Task: estimate the HSE06@PBE result for wurtzite AlP(10-10) surface (6.7-Å-thick slab).
Answer: theoretical energy band gap 2.59 eV
When bulk AlP (F-43m) is measured, the band gap is 2.45 eV (300 K, indirect).

Q: What does rSCAN give for Ga2Cu(1 1 0) surface (space group #225) (10.2-Å-thick slab)?
A: The theoretical energy band gap is 0.00 eV.

Task: estimate the HSE06@PBE result for wurtzite LiCl(11-20) surface (13.7-Å-thick slab).
Answer: theoretical energy band gap 7.11 eV
Measurements on bulk LiCl (NaCl structure, Fm-3m) find a band gap of 9.4 eV.

Task: estimate the DFT (PBEsol) result for NaLaO2(0 0 1) surface (space group #141) (5.7-Å-thick slab).
Answer: theoretical energy band gap 2.11 eV

Q: What does DFT (PBE) give for HgSO4 (space group #31)?
A: The theoretical energy band gap is 1.55 eV.
In the lab, it shows a band gap of 4.13 eV (298 K, UV-Vis-NIR transmittance).

Q: What does DFT (r2SCAN) give for eta-AuSn4 (space group #68)?
A: The theoretical energy band gap is 0.00 eV.

Task: estimate the r²SCAN0+D4 result for quartz (SiO2) (space group #154).
Answer: theoretical energy band gap 8.82 eV
Experimentally, SiO2 (P3221) has a band gap of 8.6 eV (XPS valence edge plus core-level electron energy loss onset).

Task: estimate the HSEsol result for Si5GeN8 (space group #82).
Answer: theoretical energy band gap 5.11 eV

Q: What does DFT (PBE) give for a (1 0 0)-oriented surface of bridgmanite (MgSiO3) (space group #62) (9.9-Å-thick slab)?
A: The theoretical energy band gap is 3.50 eV.
Experimentally, bulk MgSiO3 (enstatite, Pbca) has a band gap of 8.8 eV (300 K, normal-incidence specular reflectance).

Task: estimate the HSE06@PBE result for MgCdS2(11-20) surface (space group #156) (8.1-Å-thick slab).
Answer: theoretical energy band gap 3.60 eV

Task: estimate the DFT (PBEsol) result for GaAlAsSb (space group #25) (remark: doubtful: the gap is so narrow that the bands may be crossed or inverted).
Answer: theoretical energy band gap 0.11 eV

Task: estimate the r²SCAN+rVV10 result for β-HgS(1 1 0) surface (12.5-Å-thick slab).
Answer: theoretical energy band gap 0.69 eV
Experiment gives HgS (F-43m) an optical gap of 0.54 eV (film, absorption edge from transmission and reflection).